Computed values

PBE+D3 run on Ga2Al3P2As3 (Imm2) (remark: doubtful: it includes the strain energy of another functional's geometry) finished: E_form = -0.48 eV per atom
MS2 run on GaAlAs2 (Pmc21) (remark: doubtful: it includes the strain energy of another functional's geometry) finished: E_form = -0.46 eV per atom
DFT (PBEsol) run on GaVC2 (R3m) (remark: doubtful) finished: E_form = 0.47 eV per atom
DFT-LDA run on W2GeSi3 (Aem2) finished: E_form = -0.31 eV per atom
SCAN run on antifluorite Li2Te (remark: doubtful: it includes the strain energy of another functional's geometry) finished: E_form = -1.15 eV per atom [experimental value: formation enthalpy = -355.64 kJ/mol (298.15 K)]
DFT (r2SCAN) run on Mg2SnO4 (Pbam) finished: E_form = -2.47 eV per atom
MACE-MPA-0 (machine-learned potential) run on AlPS3, nanosheet finished: E_form = -0.58 eV per atom
TPSS run on CaTi2O4 (Cmcm) (remark: doubtful: it includes the strain energy of another functional's geometry) finished: E_form = -3.03 eV per atom
DFT (PBEsol) run on Mg5HgSSe5 (Cm) finished: E_form = -1.07 eV per atom
SevenNet-l3i5 (machine-learned potential) run on TaNbWSe4S2 (Cm) (remark: doubtful: it includes the strain energy of another functional's geometry) finished: E_form = -0.79 eV per atom
DFT (PBEsol) run on In5GaAs2PSb3 (Pm) finished: E_form = -0.11 eV per atom
DFT (PBE) run on Ru2IrCo (I4/mmm) finished: E_form = 0.07 eV per atom
DFT-LDA run on rutile IrO2 (remark: doubtful: it includes the strain energy of another functional's geometry) finished: E_form = -1.18 eV per atom [experimental value: formation enthalpy = -242.7 kJ/mol (298.15 K)]
DFT (PBEsol) run on CuSe2 (Pnnm) finished: E_form = -0.11 eV per atom [experimental value: formation enthalpy = -43.1 kJ/mol (at 298 K, by calorimetry)]
SevenNet-0 (machine-learned potential) run on La3ScO6 (R3) finished: E_form = -3.45 eV per atom
DFT (PBEsol) run on I-AuBr finished: E_form = -0.13 eV per atom [experimental value: AuBr (phase not stated): formation enthalpy = -3.34 kcal/mol, or -0.0724 eV/atom (298.15 K)]